Measurements on CuGa2Cl8 (P21/c) find a volume of 26.94 Å³/atom (diffraction). According to r²SCAN+rVV10, CuGa2Cl8 (P21/c) has a cell volume per atom of 25.5 Å³/atom.
At the r²SCAN level, YScNb2Ge2 (P4mm) shows a number of 4s electrons per germanium atom in filled states of 1.3, an E_F-referenced center of mass of the occupied Ge 4s partial DOS of -8.85 eV, a number of 4p electrons per germanium atom in filled states of 3.2 and an E_F-referenced center of mass of the occupied Ge 4p partial DOS of -2.66 eV.
At the r²SCAN level, Bi5O2S5 (C2/m) shows a CIELAB lightness L* of 69, an a* value of -1, a b* of -5 and a C* of 5.
According to r²SCAN+U, perovskite ErFeO3 has a number of 5d electrons per erbium atom in filled states of 1.2, an Er 5d-band center vs. VBM (occupied states) of -3.17 eV, a number of 3d electrons per iron atom in filled states of 5.7, a Fe 3d-band center vs. VBM (occupied states) of -5.44 eV, a number of 2p electrons per oxygen atom in filled states of 5.1 and an O 2p-band center vs. VBM (occupied states) of -2.53 eV.
According to r²SCAN, GdTi6Sn4 (R-3m) has a number of 5s electrons per tin atom in filled states of 1.4, an E_F-referenced center of mass of the occupied Sn 5s partial DOS of -7.89 eV, a number of 5p electrons per tin atom in filled states of 3.1 and an E_F-referenced center of mass of the occupied Sn 5p partial DOS of -2.74 eV.
At the r²SCAN level, Pr2Zn17 (R-3m) shows a real part of the dielectric function at 633 nm of 2.9 and an imaginary part of the dielectric constant at a wavelength of 633 nm of 30.
According to r²SCAN+U, CsMnO2 (C2/c) has an energy separation to the next valence band of the same spin of 0.00 eV.
At the r²SCAN level, CaTm2S4 (Pnma) shows a cell volume per atom of 22.9 Å³/atom.